Computed values

Ag5Te2Br in Pnma | DFT-r2SCAN | V/N: 24.3 Å3/atom
antimony(III) oxyfluoride (SbOF) in P2_1/c | PBE+D3 | V/N: 16.5 Å3/atom; vs experiment: SbOF (Pnma): volume 16.62 Å³/atom (diffraction)
LiHgSI in Pna2_1 | r2SCAN+rVV10 | V/N: 27.9 Å3/atom
K9Se in P-3m1 | DFT-r2SCAN | V/N: 68.6 Å3/atom
Na3PO4 in Pnma | DFT-r2SCAN | V/N: 12.2 Å3/atom
BaPtSn in P-6m2 | DFT-r2SCAN | V/N: 30.2 Å3/atom
CsHSe in P4/nmm | DFT-r2SCAN | V/N: 29.6 Å3/atom
GeSeS in I2_12_12_1 | DFT-HSE06 | V/N: 26.7 Å3/atom
scandium oxyiodide (ScOI) in Pmmn | rev-vdW-DF2 | V/N: 23.0 Å3/atom
AgAuGa2Te4 in I-4 | DFT-r2SCAN | V/N: 30.3 Å3/atom
IrAlSi in F-43m | DFT-PBEsol | V/N: 15.8 Å3/atom
PtCuBe4 in F-43m | DFT-r2SCAN | V/N: 9.4 Å3/atom
AgIn3 in Pm-3m | DFT-r2SCAN | V/N: 23.4 Å3/atom
Y3Co2Ge3 in Cmcm | DFT-r2SCAN | V/N: 19.1 Å3/atom
otavite (CdCO3) in R-3c | DFT-HSE06 | V/N: 11.6 Å3/atom; vs experiment: volume 11.39 Å³/atom (diffraction)
GaTeI in Pnnm | r2SCAN+D4 | V/N: 35.5 Å3/atom
SrCaNF in R3m | DFT-r2SCAN | V/N: 17.1 Å3/atom
Pd2GaSi in Fm-3m | DFT-r2SCAN | V/N: 14.2 Å3/atom
Sr2GaNbO6 in R-3m | r2SCAN+rVV10 | V/N: 12.3 Å3/atom
ScNiC2 in P4/nmm | DFT-r2SCAN | V/N: 10.2 Å3/atom
3R-zirconium dichloride | HSE06+D3 | V/N: 20.4 Å3/atom; vs experiment: volume 21.33 Å³/atom (diffraction)
NeCs2PdI6 in Fm-3m | r2SCAN+rVV10 | V/N: 38.9 Å3/atom
Cs2Ge3O7 in P-42_1m | r2SCAN+rVV10 | V/N: 17.7 Å3/atom
BaZn2(PO4)2 in P2_1/c | DFT-r2SCAN | V/N: 14.8 Å3/atom; vs experiment: volume 14.78 Å³/atom (diffraction)